DFT results

crystal, symmetry, case, theory, remark, volume [Å³ per atom], observed
IrNiSi2Ti2, No. 11, -, PBE, -, 14.0, -
Ag5AuIn2, No. 21, +1.6% [010] uniaxial strain, LDA, -, 17.2, -
CoNi2Pd3, No. 38, "biaxial ε∥ = +1%, (001) plane", PBEsol, -, 12.9, -
YBr3 (yttrium bromide), No. 12, -, PBE+D3(BJ), -, 34.4, -
S5SeSn3, No. 156, pressure: 0.5 GPa, PET-MAD-S 1.6+D3(BJ) (machine-learned potential), -, 23.0, -
CeHfO4, No. 15, -, SevenNet-0 (machine-learned potential), -, 13.0, -
NaCl-type magnesium telluride, -, -, PET-MAD-S 1.6 (machine-learned potential), -, 26.4, MgTe (P63mc): volume = 33.00 Å³/atom (diffraction)
NaNdO6Zr2, No. 225, -, LAK, -, 14.3, -
KAg2AsO4, I-42m, -, SevenNet-l3i5 (machine-learned potential), -, 16.2, "volume = 15.42 Å³/atom (293 K, diffraction)"
AlCuNiRu, No. 99, -1% [001] uniaxial strain, PBEsol, -, 12.0, -
AgCu3Nb2, No. 156, -, r2SCAN, -, 14.9, -
O4Sn3Zn, No. 25, -, PBE+D3, -, 17.9, -
SeO2, Pmc21, -1% biaxial strain in the (001) plane, PET-OMAD-S+D3(BJ) (machine-learned potential), -, 13.4, "unstrained SeO2 (P42/mbc): volume = 14.75 Å³/atom (286 K, diffraction)"
PdPtSe2Te2, No. 156, +3% [11-20] uniaxial strain, PET-MAD-S 1.6 (machine-learned potential), -, 23.5, -
Ga2SbTi2Y, No. 99, pressure: 2 GPa, AM05, -, 19.5, -
Au2Mn, No. 139, "biaxial ε∥ = -3%, (001) plane", PBEsol, -, 15.9, -
L11 PdPt, -, -, LDA, -, 14.5, -
cubic double perovskite strontium chromium rhenium oxide, -, "biaxial ε∥ = -3.6%, (111) plane", PBEsol, doubtful, 11.2, -
GeHfZn2, No. 123, -, PET-OMat-S (machine-learned potential), -, 16.6, -
WMoO6, Amm2, -1.5% biaxial strain in the (001) plane, rev-vdW-DF2, -, 12.6, -
rock-salt RbCl, Fm-3m, -, r2SCAN, -, 36.2, volume = 35.63 Å³/atom (diffraction)
Ge3Si2, No. 160, -, SevenNet-l3i5 (machine-learned potential), -, 22.3, -
InN6Sc2Y3, No. 10, +1.5% [100] uniaxial strain, PBEsol, -, 13.1, -
bcc molybdenum, -, -, LDA, -, 15.1, volume = 15.57 Å³/atom (diffraction)